First-principles data

r2SCAN+rVV10 gives LiFeSiO₄ (space group I4̄, No. 82) a largest site-resolved magnetic moment of 3.74 μB, a saturation magnetic polarisation Js of 0.00 T and a FM stabilisation energy against the most favourable competing order of -3 meV per magnetic atom.
DFT-HSE06 gives SrB₂O₃F₂ (space group P31m, No. 157) an enthalpy of formation of -3.1 eV/atom.
DFT-HSE06 gives ReTeS (space group F4̄3m, No. 216) a calculated energy band gap of 0.6 eV.
DFT-r2SCAN predicts that BaSbS (space group P4/nmm, No. 129) has a mass density of 4.86 g/cm3, a signed distance to the hull of all other phases (positive above) of 317 meV per atom, a cohesive energy of 3.81 eV/atom and a DOS at EF of 0.76 per eV per atom.
DFT-r2SCAN predicts that Li₂CuHfO₄ (space group I4̄m2, No. 119) has a mass density of 6.83 g/cm3, a signed distance to the hull of all other phases (positive above) of 58 meV per atom and a cohesive energy of 5.48 eV/atom.
DFT-PBE gives ErRh₂Si₂ (space group I4/mmm, No. 139) (remark: 4f moments left out) a net magnetic moment μ of 0.0 μB per atom.
DFT-r2SCAN gives Y₂ScB₄N (space group P6₃/mmc, No. 194) a bulk modulus B0 of 175 GPa.
r2SCAN+U predicts that Al₃MoO₆ (space group R3̄, No. 148) has a calculated direct gap Eg^dir of 4.08 eV.
DFT-r2SCAN predicts that CsCl-type RhSi has an enthalpy of formation of -0.5 eV/atom. In the lab, RhSi (P213) shows a formation enthalpy of -122.17 kJ/mol.
r2SCAN+rVV10 gives Ba6Bi2AsN (space group Fm-3m) a cell volume per atom of 39 Å3/atom.
DFT-r2SCAN predicts that Rb₃LuF₆ (space group P2₁/c, No. 14) has a calculated energy band gap of 6.0 eV.
DFT-PBE predicts that NaMnCrF₆ (space group P3̄1c, No. 163) has a cell volume per atom of 13 Å3/atom. As measured, NaMnCrF6 (P321) has a volume of 12.98 Å³/atom (diffraction).
DFT-HSE06 gives Rb₄ZnBi₂ (space group C222₁, No. 20) a calculated energy band gap of 0.9 eV.
DFT-r2SCAN predicts that LiCo2Mn3O8 (space group Cm) has a calculated energy band gap of 0.7 eV.
diffusion Monte Carlo on cohesion (with LDA's fixed nodes, against r2SCAN+rVV10) gives monoclinic As₂Se₃ (space group P2₁/c, No. 14) a change in cohesive energy on going from DFT to diffusion QMC of -0.15 eV/atom.
DFT-r2SCAN gives Ta₂NbN₃ (space group P6̄2m, No. 189) an enthalpy of formation of -1.4 eV/atom.